Simulation summary

According to PET-OMAD-S (machine-learned potential), alpha-potassium acid fluoride (No. 140) (under 4 GPa) has a G_VRH of 18.20 GPa, a modulus of elasticity (Hill average) of 48.64 GPa, an elastic constant C11 of 77.58 GPa, an elastic constant C12 of 45.12 GPa, an elastic constant C13 of 34.24 GPa and an elastic constant C33 of 66.49 GPa.
According to PBE, HfMoNbC (No. 187) has an electronic DOS in a window of about ±0.2 eV centered on the Fermi energy of 0.805 states/eV per atom.
According to LDA, BInN2 (No. 122) has a CBM effective mass of 0.35 m_e.
At the EAM (force field) level, Ti (Fm-3m) shows a mean atomic volume of 17.9 Å3/atom. Experiment gives Ti (P63/mmc) a volume of 17.64 Å³/atom (diffraction).
According to r2SCAN, LaIr2 (Fd-3m) (remark: doubtful) has a λ_e-ph of 0.268.
At the PBEsol level, Nb3Ta (No. 123) shows a mean atomic volume of 17.6 Å3/atom.
According to GFN1-xTB (tight binding), InGaAlP3 (P3m1) has a G_VRH of 33.81 GPa, a modulus of elasticity (Hill average) of 87.47 GPa, an elastic constant C11 of 119.8 GPa, an elastic constant C12 of 46.42 GPa, an elastic constant C13 of 41.94 GPa and an elastic constant C33 of 135.7 GPa.
At the EAM (force field) level, alpha-elemental magnesium ((0001) in-plane biaxial strain of +1.5%) (remark: without LO-TO splitting) shows a highest phonon wavenumber at q = 0 (without LO–TO splitting) of 254 cm^-1. Measurements on unstrained Mg (hcp, P63/mmc) find a highest zone-centre phonon of 7.23 THz (290 K, Γ3+ mode, from force-constant fit to measured phonon data).
According to r2SCAN, antiperovskite Ca3NSb has a mean atomic volume of 23.0 Å3/atom. In experiments on it, the volume is 22.87 Å³/atom (diffraction).
At the GW (G0W0 from PBEsol) level, cubic strontium difluoride (No. 225) shows a calculated E_gap of 10.24 eV.
According to PBEsol, Al2GaScN4 (No. 99) (remark: doubtful) has a CBM effective mass of 0.21 m_e.
According to SevenNet-0 (machine-learned potential), Ni2TiB (No. 225) has a ΔE_f of -0.17 eV atom⁻¹.